Simulation summary

crystal & space group & case & observed & method & remark & result \\
\hline
O₄TaTi & I4̄m2 & +3% [100] uniaxial strain & - & LDA & - & density of states within about 0.2 eV of the Fermi level 0.527 states/eV per atom; spin polarisation near the Fermi level 37.30 %; largest spin moment on one atom 0.356 μB \\
Bi₂Sc₃Ta₃ & Amm2 & P = 2 GPa & - & PBE & - & density of states within about 0.2 eV of the Fermi level 0.978 states/eV per atom \\
B2 NiAl & Pm-3m & - & shear modulus = 71.5 GPa (polycrystal, 295 K), Young's modulus = 188 GPa & PBEsol & - & density of states within about 0.2 eV of the Fermi level 0.411 states/eV per atom; mean Fermi velocity 7.266 10⁵ m/s; shear modulus (Hill average) 79.13 GPa; Young's modulus (Hill average) 206.0 GPa; Drude plasma energy (mean over directions) 7.289 eV; resistivity times mean free path, ρλ (mean over directions) 7.145 10⁻¹⁶ Ω m² \\
Ge₂NiPt & Pmc2₁ & (001) in-plane biaxial strain of -2.4% & - & PBE & - & density of states within about 0.2 eV of the Fermi level 0.296 states/eV per atom; energy relative to the unstrained cell 8.504 meV/atom; mean in-plane stress, positive in tension -3.786 GPa \\
NbMoRu6 & P4/mmm & - & - & PW91 & - & density of states within about 0.2 eV of the Fermi level 1.080 states/eV per atom \\
ordered Ba₀.₅Ca₀.₅O & R3̄m & - & - & PBEsol & - & density of states within about 0.2 eV of the Fermi level 0.360 states/eV per atom; mean Fermi velocity 1.736 10⁵ m/s \\
MoReS₄ & - & two-dimensional (2D) nanosheet, in-plane ε_xx = ε_yy = +1.6% & - & PBE & - & density of states within about 0.2 eV of the Fermi level 0.589 states/eV per atom; energy relative to the unstrained cell 3.841 meV/atom; mean in-plane stress, positive in tension 1.028 N/m \\
alpha-OTi & C2/m & - & - & PBEsol & doubtful & density of states within about 0.2 eV of the Fermi level 0.392 states/eV per atom \\